First-principles data

| Formula | Space group | Case | Functional | Remark | Result | observed |
|---|---|---|---|---|---|---|
| rhombohedral CuAuBr2 | R-3m, no. 166 | - | PBEsol | - | volume per atom 20.2 A^3/atom | - |
| orthorhombic CrAlO2Cl2 | Pmm2, no. 25 | +3% [010] uniaxial strain, lateral dimensions fixed | PBE | - | largest local magnetic moment (spin contribution) 2.421 Bohr magnetons | - |
| petedunnite (CaZnSi2O6) | - | - | SevenNet-0 (machine-learned potential) | - | volume per atom 11.6 A^3/atom | volume = 11.10 Å³/atom (298 K, diffraction) |
| Fe9PtPdNi | Amm2 | - | EAM (force field) | - | isotropic shear modulus μ (Hill approximation) 37.55 GPa; aggregate Young's modulus Y (VRH) 103.2 GPa; νH 0.374; polycrystalline longitudinal sound velocity 4.343 km/s; transverse elastic wave velocity in the polycrystal 1.947 km/s; Debye temperature from elastic wave velocities 285.2 K | - |
| cubic NiS (nickel sulphide) | Fm-3m, no. 225 | under biaxial strain of +0.5% in the (001) plane | WC | doubtful: it includes the strain energy of another functional's geometry | energy difference ΔE with respect to the unstrained lattice 0.162 meV per atom | - |
| orthorhombic Ce2SnS5 | Pbam, no. 55 | under biaxial strain of +1% in the (100) plane | PBEsol | - | calculated energy gap 0.00 eV | - |
| rhombohedral Sc4AlN5 | R-3m, no. 166 | - | MACE-MPA-0+D3(BJ) (machine-learned potential) | - | isotropic shear modulus μ (Hill approximation) 162.9 GPa; aggregate Young's modulus Y (VRH) 393.5 GPa; stiffness matrix element C11 450.7 GPa; stiffness matrix element C12 125.2 GPa; stiffness matrix element C13 96.75 GPa; stiffness matrix element C33 479.0 GPa | - |
| monoclinic Li2GaAlO4 | C2/m, no. 12 | under biaxial strain of +2% in the (001) plane | PBE | - | calculated energy gap 4.46 eV | - |